First-principles data

a learned potential, on a structure that the potential relaxed and DFT didn't gives Ba3CoFe2O9 (R3m) a V_MLIP (MLIP-relaxed geometry, not DFT-relaxed) of 12.77 Å³ per atom, an energy of formation ΔEf from a machine-learned interatomic potential at the geometry optimized with that potential rather than DFT of -2.182 eV atom⁻¹ and a MLIP energy above competing phases (MLIP-relaxed structure, no DFT relaxation) of 11 meV atom⁻¹.
a learned potential, on a structure that the potential relaxed and DFT didn't gives SrMgVN3 (Cc) a V_MLIP (MLIP-relaxed geometry, not DFT-relaxed) of 14.28 Å³ per atom, an energy of formation ΔEf from a machine-learned interatomic potential at the geometry optimized with that potential rather than DFT of -1.035 eV atom⁻¹ and a MLIP energy above competing phases (MLIP-relaxed structure, no DFT relaxation) of 40 meV atom⁻¹.
a learned potential, on a structure that the potential relaxed and DFT didn't predicts that NaMnF3 (R3) has a V_MLIP (MLIP-relaxed geometry, not DFT-relaxed) of 13.08 Å³ per atom, an energy of formation ΔEf from a machine-learned interatomic potential at the geometry optimized with that potential rather than DFT of -2.972 eV atom⁻¹ and a MLIP energy above competing phases (MLIP-relaxed structure, no DFT relaxation) of 28 meV atom⁻¹. Experiment gives NaMnF3 (Pnma) a volume of 12.76 Å³/atom (diffraction).
a learned potential, on a structure that the potential relaxed and DFT didn't predicts that BiCuTeBr2 (P3m1) has a V_MLIP (MLIP-relaxed geometry, not DFT-relaxed) of 29.40 Å³ per atom, an energy of formation ΔEf from a machine-learned interatomic potential at the geometry optimized with that potential rather than DFT of -0.427 eV atom⁻¹ and a MLIP energy above competing phases (MLIP-relaxed structure, no DFT relaxation) of 11 meV atom⁻¹.
a learned potential, on a structure that the potential relaxed and DFT didn't predicts that GaAlB2S6 (P1) has a V_MLIP (MLIP-relaxed geometry, not DFT-relaxed) of 19.55 Å³ per atom, an energy of formation ΔEf from a machine-learned interatomic potential at the geometry optimized with that potential rather than DFT of -0.721 eV atom⁻¹ and a MLIP energy above competing phases (MLIP-relaxed structure, no DFT relaxation) of 85 meV atom⁻¹.
a learned potential, on a structure that the potential relaxed and DFT didn't gives NaFe5O8 (F-43m) a V_MLIP (MLIP-relaxed geometry, not DFT-relaxed) of 10.89 Å³ per atom, an energy of formation ΔEf from a machine-learned interatomic potential at the geometry optimized with that potential rather than DFT of -1.709 eV atom⁻¹ and a MLIP energy above competing phases (MLIP-relaxed structure, no DFT relaxation) of 69 meV atom⁻¹.
a learned potential, on a structure that the potential relaxed and DFT didn't gives Li3BO3 (Cm) a V_MLIP (MLIP-relaxed geometry, not DFT-relaxed) of 8.80 Å³ per atom, an energy of formation ΔEf from a machine-learned interatomic potential at the geometry optimized with that potential rather than DFT of -2.494 eV atom⁻¹ and a MLIP energy above competing phases (MLIP-relaxed structure, no DFT relaxation) of 45 meV atom⁻¹. Measurements on Li3BO3 (P21/c) find a volume of 8.74 Å³/atom (diffraction).
a learned potential, on a structure that the potential relaxed and DFT didn't predicts that Li4TiO4 (P4/nmm) has a V_MLIP (MLIP-relaxed geometry, not DFT-relaxed) of 10.48 Å³ per atom, an energy of formation ΔEf from a machine-learned interatomic potential at the geometry optimized with that potential rather than DFT of -2.207 eV atom⁻¹ and a MLIP energy above competing phases (MLIP-relaxed structure, no DFT relaxation) of 420 meV atom⁻¹.
a learned potential, on a structure that the potential relaxed and DFT didn't predicts that Sr3Sm2Zr4F28 (P1) has a V_MLIP (MLIP-relaxed geometry, not DFT-relaxed) of 13.53 Å³ per atom, an energy of formation ΔEf from a machine-learned interatomic potential at the geometry optimized with that potential rather than DFT of -4.113 eV atom⁻¹ and a MLIP energy above competing phases (MLIP-relaxed structure, no DFT relaxation) of 52 meV atom⁻¹.
a learned potential, on a structure that the potential relaxed and DFT didn't predicts that La2CeO5 (C2/m) has a V_MLIP (MLIP-relaxed geometry, not DFT-relaxed) of 15.52 Å³ per atom, an energy of formation ΔEf from a machine-learned interatomic potential at the geometry optimized with that potential rather than DFT of -3.756 eV atom⁻¹ and a MLIP energy above competing phases (MLIP-relaxed structure, no DFT relaxation) of 19 meV atom⁻¹.
a learned potential, on a structure that the potential relaxed and DFT didn't predicts that NdO5H7 (Pnma) has a V_MLIP (MLIP-relaxed geometry, not DFT-relaxed) of 8.31 Å³ per atom, an energy of formation ΔEf from a machine-learned interatomic potential at the geometry optimized with that potential rather than DFT of -1.641 eV atom⁻¹ and a MLIP energy above competing phases (MLIP-relaxed structure, no DFT relaxation) of 23 meV atom⁻¹.
a learned potential, on a structure that the potential relaxed and DFT didn't gives Tb11IrGa3 (Fm-3m) a V_MLIP (MLIP-relaxed geometry, not DFT-relaxed) of 26.13 Å³ per atom, an energy of formation ΔEf from a machine-learned interatomic potential at the geometry optimized with that potential rather than DFT of -0.379 eV atom⁻¹ and a MLIP energy above competing phases (MLIP-relaxed structure, no DFT relaxation) of 76 meV atom⁻¹.
a learned potential, on a structure that the potential relaxed and DFT didn't gives Nd2O3 (Pnma) a V_MLIP (MLIP-relaxed geometry, not DFT-relaxed) of 14.23 Å³ per atom, an energy of formation ΔEf from a machine-learned interatomic potential at the geometry optimized with that potential rather than DFT of -3.678 eV atom⁻¹ and a MLIP energy above competing phases (MLIP-relaxed structure, no DFT relaxation) of 61 meV atom⁻¹. In the lab, Nd2O3 (P-3m1) shows a formation enthalpy of -1796.6 kJ/mol (298 K). In the lab, Nd2O3 (P321) shows a volume of 15.35 Å³/atom (diffraction).
a learned potential, on a structure that the potential relaxed and DFT didn't gives KMn3O6 (P21/c) a V_MLIP (MLIP-relaxed geometry, not DFT-relaxed) of 13.74 Å³ per atom, an energy of formation ΔEf from a machine-learned interatomic potential at the geometry optimized with that potential rather than DFT of -1.953 eV atom⁻¹ and a MLIP energy above competing phases (MLIP-relaxed structure, no DFT relaxation) of 31 meV atom⁻¹.
a learned potential, on a structure that the potential relaxed and DFT didn't gives CeV2O7 (Cmc21) a V_MLIP (MLIP-relaxed geometry, not DFT-relaxed) of 11.65 Å³ per atom, an energy of formation ΔEf from a machine-learned interatomic potential at the geometry optimized with that potential rather than DFT of -2.739 eV atom⁻¹ and a MLIP energy above competing phases (MLIP-relaxed structure, no DFT relaxation) of 36 meV atom⁻¹.
a learned potential, on a structure that the potential relaxed and DFT didn't predicts that Ta2Ni2Ir (I4/mmm) has a V_MLIP (MLIP-relaxed geometry, not DFT-relaxed) of 14.23 Å³ per atom, an energy of formation ΔEf from a machine-learned interatomic potential at the geometry optimized with that potential rather than DFT of -0.329 eV atom⁻¹ and a MLIP energy above competing phases (MLIP-relaxed structure, no DFT relaxation) of 126 meV atom⁻¹.
a learned potential, on a structure that the potential relaxed and DFT didn't gives Sr3BiO3Br3 (Pnma) a V_MLIP (MLIP-relaxed geometry, not DFT-relaxed) of 23.58 Å³ per atom, an energy of formation ΔEf from a machine-learned interatomic potential at the geometry optimized with that potential rather than DFT of -2.469 eV atom⁻¹ and a MLIP energy above competing phases (MLIP-relaxed structure, no DFT relaxation) of 6 meV atom⁻¹.
a learned potential, on a structure that the potential relaxed and DFT didn't predicts that BaRhN (Cmcm) has a V_MLIP (MLIP-relaxed geometry, not DFT-relaxed) of 22.33 Å³ per atom, an energy of formation ΔEf from a machine-learned interatomic potential at the geometry optimized with that potential rather than DFT of -0.319 eV atom⁻¹ and a MLIP energy above competing phases (MLIP-relaxed structure, no DFT relaxation) of 152 meV atom⁻¹.
a learned potential, on a structure that the potential relaxed and DFT didn't predicts that K2OsTaO6 (Fm-3m) has a V_MLIP (MLIP-relaxed geometry, not DFT-relaxed) of 12.13 Å³ per atom, an energy of formation ΔEf from a machine-learned interatomic potential at the geometry optimized with that potential rather than DFT of -2.144 eV atom⁻¹ and a MLIP energy above competing phases (MLIP-relaxed structure, no DFT relaxation) of 19 meV atom⁻¹.
a learned potential, on a structure that the potential relaxed and DFT didn't predicts that Mn4WN5 (I-4) has a V_MLIP (MLIP-relaxed geometry, not DFT-relaxed) of 12.78 Å³ per atom, an energy of formation ΔEf from a machine-learned interatomic potential at the geometry optimized with that potential rather than DFT of -0.338 eV atom⁻¹ and a MLIP energy above competing phases (MLIP-relaxed structure, no DFT relaxation) of 78 meV atom⁻¹.
a learned potential, on a structure that the potential relaxed and DFT didn't predicts that RbCrTi3O8 (P-3m1) has a V_MLIP (MLIP-relaxed geometry, not DFT-relaxed) of 15.59 Å³ per atom, an energy of formation ΔEf from a machine-learned interatomic potential at the geometry optimized with that potential rather than DFT of -2.899 eV atom⁻¹ and a MLIP energy above competing phases (MLIP-relaxed structure, no DFT relaxation) of 86 meV atom⁻¹.
a learned potential, on a structure that the potential relaxed and DFT didn't predicts that CsC8P (Pnma) has a V_MLIP (MLIP-relaxed geometry, not DFT-relaxed) of 14.72 Å³ per atom, an energy of formation ΔEf from a machine-learned interatomic potential at the geometry optimized with that potential rather than DFT of -0.026 eV atom⁻¹ and a MLIP energy above competing phases (MLIP-relaxed structure, no DFT relaxation) of 88 meV atom⁻¹.
a learned potential, on a structure that the potential relaxed and DFT didn't gives TlPdSb2O8 (P-421m) a V_MLIP (MLIP-relaxed geometry, not DFT-relaxed) of 12.06 Å³ per atom, an energy of formation ΔEf from a machine-learned interatomic potential at the geometry optimized with that potential rather than DFT of -1.137 eV atom⁻¹ and a MLIP energy above competing phases (MLIP-relaxed structure, no DFT relaxation) of 67 meV atom⁻¹.
a learned potential, on a structure that the potential relaxed and DFT didn't predicts that Li3Cu4AlSi2 (R-3m) has a V_MLIP (MLIP-relaxed geometry, not DFT-relaxed) of 12.44 Å³ per atom, an energy of formation ΔEf from a machine-learned interatomic potential at the geometry optimized with that potential rather than DFT of -0.158 eV atom⁻¹ and a MLIP energy above competing phases (MLIP-relaxed structure, no DFT relaxation) of 65 meV atom⁻¹.
a learned potential, on a structure that the potential relaxed and DFT didn't gives Li2Ca5B2N6 (I-4m2) a V_MLIP (MLIP-relaxed geometry, not DFT-relaxed) of 14.21 Å³ per atom, an energy of formation ΔEf from a machine-learned interatomic potential at the geometry optimized with that potential rather than DFT of -0.944 eV atom⁻¹ and a MLIP energy above competing phases (MLIP-relaxed structure, no DFT relaxation) of 139 meV atom⁻¹.
a learned potential, on a structure that the potential relaxed and DFT didn't gives K3CuO3 (P-62m) a V_MLIP (MLIP-relaxed geometry, not DFT-relaxed) of 17.90 Å³ per atom, an energy of formation ΔEf from a machine-learned interatomic potential at the geometry optimized with that potential rather than DFT of -1.112 eV atom⁻¹ and a MLIP energy above competing phases (MLIP-relaxed structure, no DFT relaxation) of 117 meV atom⁻¹.
a learned potential, on a structure that the potential relaxed and DFT didn't gives Na5Si2BO8 (C2) a V_MLIP (MLIP-relaxed geometry, not DFT-relaxed) of 11.06 Å³ per atom, an energy of formation ΔEf from a machine-learned interatomic potential at the geometry optimized with that potential rather than DFT of -2.556 eV atom⁻¹ and a MLIP energy above competing phases (MLIP-relaxed structure, no DFT relaxation) of 89 meV atom⁻¹.
a learned potential, on a structure that the potential relaxed and DFT didn't predicts that Gd3MoO6 (Ia-3) has a V_MLIP (MLIP-relaxed geometry, not DFT-relaxed) of 14.54 Å³ per atom, an energy of formation ΔEf from a machine-learned interatomic potential at the geometry optimized with that potential rather than DFT of -3.209 eV atom⁻¹ and a MLIP energy above competing phases (MLIP-relaxed structure, no DFT relaxation) of 161 meV atom⁻¹.
a learned potential, on a structure that the potential relaxed and DFT didn't gives NaAlGeO4 (P-6) a V_MLIP (MLIP-relaxed geometry, not DFT-relaxed) of 9.22 Å³ per atom, an energy of formation ΔEf from a machine-learned interatomic potential at the geometry optimized with that potential rather than DFT of -2.526 eV atom⁻¹ and a MLIP energy above competing phases (MLIP-relaxed structure, no DFT relaxation) of 69 meV atom⁻¹.
a learned potential, on a structure that the potential relaxed and DFT didn't predicts that Na2Nb4O11 (C2/m) has a V_MLIP (MLIP-relaxed geometry, not DFT-relaxed) of 11.63 Å³ per atom, an energy of formation ΔEf from a machine-learned interatomic potential at the geometry optimized with that potential rather than DFT of -2.730 eV atom⁻¹ and a MLIP energy above competing phases (MLIP-relaxed structure, no DFT relaxation) of 61 meV atom⁻¹. Experiment gives Na2Nb4O11 (C2/c) a volume of 12.01 Å³/atom (diffraction).
a learned potential, on a structure that the potential relaxed and DFT didn't gives CsCo2NbO6 (P312) a V_MLIP (MLIP-relaxed geometry, not DFT-relaxed) of 15.21 Å³ per atom, an energy of formation ΔEf from a machine-learned interatomic potential at the geometry optimized with that potential rather than DFT of -1.947 eV atom⁻¹ and a MLIP energy above competing phases (MLIP-relaxed structure, no DFT relaxation) of 80 meV atom⁻¹.
a learned potential, on a structure that the potential relaxed and DFT didn't gives Ca3AlSb3 (C2/m) a V_MLIP (MLIP-relaxed geometry, not DFT-relaxed) of 29.84 Å³ per atom, an energy of formation ΔEf from a machine-learned interatomic potential at the geometry optimized with that potential rather than DFT of -0.911 eV atom⁻¹ and a MLIP energy above competing phases (MLIP-relaxed structure, no DFT relaxation) of 57 meV atom⁻¹.